Simulation summary

Compound, Space group, Case, expt., Theory, Result
silver indium antimonide AgInSb, "R3m, #160", -, -, rMGGAC, density of states within about 0.2 eV of the Fermi level 0.361 states/eV per atom; mean Fermi velocity 11.39 10⁵ m/s
TlBiCl6, R-3m, -, -, HSE06 hybrid DFT, formation energy -0.64 eV/atom
magnesium vanadium oxide Mg₂V₃O₈, "C2/m, #12", -, -, r2SCAN meta-GGA, calculated band gap 0.47 eV
Hg₂Zn₄S₅Se, "P3m1, #156", -, -, Stillinger-Weber (force field), bulk modulus 81 GPa
γ′-trinickel aluminide, "Pm3̄m, #221", -, "ordered moment 0.075 μB (cubic Cu3Au type (L1_2), for Ni, magnetisation)", GGA-PBEsol, density of states within about 0.4 eV of the Fermi level 0.955 states/eV per atom; spin polarisation near the Fermi level -25.95 %; largest spin moment on one atom 0.258 μB
Si₄NbC₃N₂, "R3̄m, #166", -, -, GGA-PBEsol, density of states within about 0.2 eV of the Fermi level 0.251 states/eV per atom
Zr₃S₄Se₂, -, free-standing 2D crystal, -, GGA-PBEsol, mean distance to the nearest neighbour 2.568 Å; height between the outermost atoms 3.244 Å; lattice constant a 3.667 Å; lattice constant b 19.05 Å; mean distance from the Zr site to its 6 nearest neighbours 2.592 Å
Sc-Cu-Hg compound Sc₃Cu₂Hg, "P4/mmm, #123", -, -, BEEF-vdW, formation energy -0.27 eV/atom